DFT results

With r2SCAN, we obtain for double perovskite Ba<sub>2</sub>LuSbO<sub>6</sub> a theoretical direct band gap with SOC of 4.40 eV.

With r2SCAN, we obtain for orthorhombic Ca<sub>2</sub>Bi<sub>2</sub>O<sub>7</sub> (Imma, No. 74) a theoretical direct band gap with SOC of 1.14 eV.

Calculations on rhombohedral Li<sub>8</sub>PtO<sub>6</sub> (R-3, No. 148) with r2SCAN yield a theoretical direct band gap with SOC of 2.64 eV.

With r2SCAN, we obtain for cubic Na<sub>2</sub>WO<sub>4</sub> (Fd-3m, No. 227) a theoretical direct band gap with SOC of 5.71 eV.

With r2SCAN, we obtain for triclinic RbSbBrF<sub>3</sub> (P-1, No. 2) a theoretical direct band gap with SOC of 4.26 eV.

Calculations on orthorhombic BaUSi<sub>2</sub>O<sub>8</sub> (Cmcm, No. 63) with r2SCAN yield a theoretical direct band gap with SOC of 2.49 eV.

When SrGa2Te4 (I4/mcm) is measured, the band gap is 0.93 eV (powder, 295 K, diffuse reflectance). Calculations on orthorhombic SrGa<sub>2</sub>Te<sub>4</sub> (Cccm, No. 66) with r²SCAN+rVV10 yield a theoretical direct band gap with SOC of 0.75 eV.

With r²SCAN+rVV10, we obtain for orthorhombic CsPbBr3 (Pnma) a theoretical direct band gap with SOC of 2.81 eV.

Calculations on AcSI (R-3m) with r²SCAN+rVV10 yield a theoretical direct band gap with SOC of 3.54 eV.

Calculations on monoclinic Bi<sub>3</sub>AuO<sub>6</sub> (P2/m, No. 10) with r2SCAN yield a theoretical direct band gap with SOC of 1.46 eV.

Calculations on rhombohedral MgAs<sub>2</sub>Te<sub>4</sub> (R-3m, No. 166) with r²SCAN+rVV10 yield a theoretical direct band gap with SOC of 0.71 eV.

Calculations on rhombohedral Ca<sub>2</sub>YSbO<sub>6</sub> (R-3, No. 148) with r2SCAN yield a theoretical direct band gap with SOC of 5.14 eV.

Calculations on Bi3AsS6 (P21/m) with r²SCAN+rVV10 yield a theoretical direct band gap with SOC of 0.70 eV.

Calculations on rhombohedral Pb<sub>4</sub>ScSb<sub>3</sub>O<sub>13</sub> (R3m, No. 160) with r2SCAN yield a theoretical direct band gap with SOC of 2.36 eV.

With r²SCAN+rVV10, we obtain for tetragonal Ba<sub>8</sub>Sb<sub>4</sub>H<sub>2</sub>O (I4/mmm, No. 139) a theoretical direct band gap with SOC of 0.72 eV.

Measurements on CsSnS3 (P-1) find a band gap of 2.44 eV (triclinic). With r²SCAN+rVV10, we obtain for CsSnS3 (P-1) a theoretical direct band gap with SOC of 2.15 eV.